Calculations on AlTaO4 [Cmc21] with r2SCAN yield a density of 6.334 g/cm³, a mean distance to the nearest neighbour of 1.835 Å, a lattice constant a of 3.605 Å, a lattice constant b of 16.03 Å and a lattice constant c of 4.935 Å. In experiments on AlTaO4 (alumotantite, Pbcn), the density is 7.47 g/cm³. With PBE+D3, we obtain for a two-dimensional structure of Bi3SbS3Te3 (-2% equibiaxial in-plane strain) a mean electron mass of 0.13 m_e. Calculations on MoW [Pmmm] ((100) biaxial strain, ε = -4.5%) with PBE yield a density of states within about 0.2 eV of the Fermi level of 0.597 states/eV per atom. Calculations on zinc metastannate (ZnSnO3) [R32] ((0001) biaxial strain, ε = -1.2%) with SevenNet-l3i5 (machine-learned potential) yield a volume of 12 Å³/atom. Calculations on Cd4SSe2Te [Pm] with PET-MAD-S 1.6 (machine-learned potential) yield a lowest optical phonon at the zone centre (negative if imaginary) of 26.19 cm⁻¹. Calculations on a two-dimensional structure of germanium monoselenide (GeSe) (+1.5% equibiaxial in-plane strain) with PBEsol yield an ionization energy of 4.8 eV. With rSCAN, we obtain for TiHfGe2Si2 [C2] a density of states within about 0.2 eV of the Fermi level of 0.325 states/eV per atom. With PBE+D3, we obtain for GaInS2 [R3m] an elastic constant C33 of 37.58 GPa, an elastic constant C44 of 12.99 GPa and a Poisson's ratio (Hill average) of 0.236. With SevenNet-0 (machine-learned potential), we obtain for C14 Os2Zr (4.5 GPa) a volume of 17 Å³/atom. When Os2Zr (P63/mmc) at ambient pressure is measured, the volume is 16.57 Å³/atom (diffraction). Calculations on SnCO4 [Cc] with SevenNet-l3i5 (machine-learned potential) yield an energy of formation of -1.2 eV/atom. With r2SCAN, we obtain for TaPO [P2_1/c] an energy of formation of -1.5 eV/atom. With PBE, we obtain for Pb2HgSeTe2 [P-3m1] a density of 8.351 g/cm³, a mean distance to the nearest neighbour of 3.108 Å, a lattice constant a of 4.479 Å, a lattice constant c of 10.86 Å and a mean distance from the Hg site to its 6 nearest neighbours of 3.099 Å. Calculations on Cu2PbO2 [C2/c] (-0.75% biaxial strain in the (001) plane) with PBE yield a longest distance from Cu to its first shell of neighbours of 1.878 Å and a strain normal to the (001) plane of 0.697 %. Calculations on NbTiO4 [Pca2_1] (-3.6% biaxial strain in (100), no Poisson relaxation) with PBEsol yield a largest spin moment on one atom of 0.001 μB. With r2SCAN, we obtain for TiHfPb2O6 [R3m] an energy of formation of -2.7 eV/atom. With r2SCAN, we obtain for a two-dimensional structure of MoWSe4 (+0.8% equibiaxial in-plane strain) an ionization energy of 5.5 eV. Calculations on ZrHfSr2O6 [P4/m] with PBE (remark: doubtful: it includes the strain energy of another functional's geometry) yield an energy of formation of -3.3 eV/atom. Calculations on Cd2SSe [R3m] ((0001) biaxial strain, ε = -2%) with SevenNet-l3i5+D3(BJ) (machine-learned potential) yield an energy relative to the unstrained cell of 5.305 meV/atom and a mean in-plane stress, positive in tension of -1.588 GPa. With r2SCAN, we obtain for NbVCN [P3m1] a density of states within about 0.2 eV of the Fermi level of 0.508 states/eV per atom and a mean Fermi velocity of 3.629 10⁵ m/s. With PBEsol, we obtain for SnGePbSiO8 [Imm2] an energy of formation of -1.7 eV/atom. Calculations on Os4GeSi3 [R3] (-3% biaxial strain in the (11-20) plane) with PBEsol yield a lattice constant c of 8.114 Å, a density of 14.41 g/cm³, a mean distance to the nearest neighbour of 2.384 Å, a shortest distance from Os to its first shell of neighbours of 2.353 Å, a longest distance from Os to its first shell of neighbours of 2.973 Å and a strain normal to the (11-20) plane of 2.556 %. With PET-OMat-S (machine-learned potential), we obtain for rutile titania [P4_2/mnm] ((001) biaxial strain, ε = -1.5%) a volume of 10 Å³/atom. In the lab, unstrained TiO2 (P42/mnm) shows a volume of 10.41 Å³/atom (diffraction). Calculations on CuZn5O6 [P3m1] with WC (remark: doubtful: it includes the strain energy of another functional's geometry) yield an energy of formation of -1.4 eV/atom. Calculations on M'-YTaO4 [P2/c] (at 2.5 GPa) with PBE yield a lattice constant a of 5.129 Å, a lattice constant b of 5.474 Å, a lattice constant c of 5.318 Å, a density of 7.475 g/cm³, a mean distance to the nearest neighbour of 1.986 Å and a shortest distance from Y to its first shell of neighbours of 2.286 Å. In experiments on YTaO4 (M' monoclinic, P2/c), the density is 7.55 g/cm³ (lightly doped phosphor). In experiments on YTaO4 (P2/c), a = 5.109, c = 5.296 Å (powder, synchrotron X-ray diffraction, on the paper's own axes).